{"formula": "SiGeO4", "sg": "No. 1", "xc": "HSE06+D3(BJ)", "calculated energy band gap [eV]": 6.29}
{"formula": "SnO2(0001) slab", "sg": "No. 152", "case": "t_film = 6.3 Å", "xc": "HSE06@PBE", "calculated energy band gap [eV]": 2.99, "experimental value": "bulk SnO2 (phase not stated): band gap 3.6 eV (macroscopic bulk)"}
{"formula": "Bi2LiNaO6", "sg": "No. 155", "xc": "mBJ", "calculated energy band gap [eV]": 1.28}
{"formula": "beta-Si3N4(0001) slab", "sg": "No. 176", "case": "t_film = 4.4 Å", "xc": "DFT (PBEsol)", "calculated energy band gap [eV]": 1.28, "experimental value": "bulk Si3N4 (amorphous): band gap 5.0 eV (stoichiometric)"}
{"formula": "WGeSi(010) slab", "sg": "No. 65", "case": "t_film = 8.1 Å", "xc": "DFT (PBE)", "calculated energy band gap [eV]": 0.00}
{"formula": "Ga4AlAs5", "sg": "I-4", "case": "(100) surface, 18.0 Å film", "xc": "HSE06@PBE", "calculated energy band gap [eV]": 1.54, "experimental value": "Al0.2Ga0.8As (alloy, F-43m): band gap 1.7 eV (film, host layers of quantum well solar cell)"}
{"formula": "vacancy-ordered double perovskite PtK2Br6", "xc": "HSE06@PBE", "calculated energy band gap [eV]": 2.09}
{"formula": "AlInCu2O4(10-10) slab", "sg": "No. 164", "case": "t_film = 8.0 Å", "xc": "r2SCAN+rVV10", "calculated energy band gap [eV]": 0.64}
{"formula": "wurtzite InP", "sg": "No. 186", "xc": "HSE06@PBE", "calculated energy band gap [eV]": 1.16, "experimental value": "InP (P63mc): band gap 1.42 eV (nanostructure, 300 K, photoluminescence)"}
{"formula": "CuNiCoRu(100) slab", "sg": "No. 119", "case": "t_film = 5.3 Å", "xc": "DFT (PBE)", "calculated energy band gap [eV]": 0.00}
{"formula": "GaIn2AsP2", "sg": "No. 9", "xc": "r2SCAN0", "calculated energy band gap [eV]": 2.23}
{"formula": "SnSiO4(010) slab", "sg": "No. 65", "case": "t_film = 6.4 Å", "xc": "HSE06@PBE", "calculated energy band gap [eV]": 3.32}
{"formula": "AlAg(11-20) slab", "sg": "No. 166", "case": "t_film = 5.8 Å", "xc": "DFT (PBEsol)", "calculated energy band gap [eV]": 0.00}
{"formula": "SnCdGe2O7", "sg": "No. 5", "xc": "PBE0@PBE", "calculated energy band gap [eV]": 4.39}
{"formula": "wurtzite LiBr", "sg": "No. 186", "xc": "HSE06 hybrid DFT", "calculated energy band gap [eV]": 6.16, "experimental value": "LiBr (NaCl structure, Fm-3m): band gap 7.6 eV"}
{"formula": "SiO2", "case": "(110) film, about 12 Å thick", "xc": "DFT (PBEsol)", "calculated energy band gap [eV]": 3.89}
{"formula": "ZnSiN2(11-20) slab", "sg": "No. 160", "case": "t_film = 9.3 Å", "xc": "DFT-LDA", "calculated energy band gap [eV]": 1.26}
{"formula": "MoSeTe", "sg": "No. 186", "xc": "HSE06@PBE", "calculated energy band gap [eV]": 0.92}
{"formula": "alpha-quartz GeO2", "sg": "P3121", "case": "(0001) surface, 13.3 Å film", "xc": "PBEsol+SOC", "calculated energy band gap [eV]": 3.47, "experimental value": "bulk GeO2 (hexagonal, quartz type, P3121): band gap 6.6 eV"}
{"formula": "BiSbSeTe2", "sg": "No. 8", "xc": "DFT (PBE)", "calculated energy band gap [eV]": 0.37}
{"formula": "SnGeO4(100) slab", "sg": "No. 65", "case": "t_film = 12.9 Å", "xc": "PBE+D3", "calculated energy band gap [eV]": 0.81}
{"formula": "Cd2SeS", "sg": "Pmn21", "xc": "r2SCAN meta-GGA", "calculated energy band gap [eV]": 1.18}
{"formula": "In2NAs(11-20) slab", "sg": "No. 156", "case": "t_film = 3.9 Å", "xc": "DFT (PBEsol)", "calculated energy band gap [eV]": 1.38}
{"formula": "K5Cl3Br2(100) slab", "sg": "No. 12", "case": "t_film = 13.3 Å", "xc": "HSE06@PBE", "calculated energy band gap [eV]": 5.09}